- In4Al2AsPSb4 (C2), at 1 GPa: DFT-LDA atomic volume 28.9 Å^3/atom
- CsAcSeTe (R3m), -2.4% uniaxial strain along [0001]: r2SCAN meta-GGA atomic volume 42.2 Å^3/atom
- rocksaline MoMgN$_{2}$, at 12 GPa: r2SCAN meta-GGA atomic volume 9.3 Å^3/atom; vs observed: MoMgN2 (P63/mmc) at ambient pressure: volume = 9.68 Å³/atom (298 K, diffraction)
- SnCsCl$_{3}$ (I4/mcm): r2SCAN meta-GGA atomic volume 34.2 Å^3/atom; vs observed: SnCsCl3 (Pm-3m): volume = 33.35 Å³/atom (diffraction)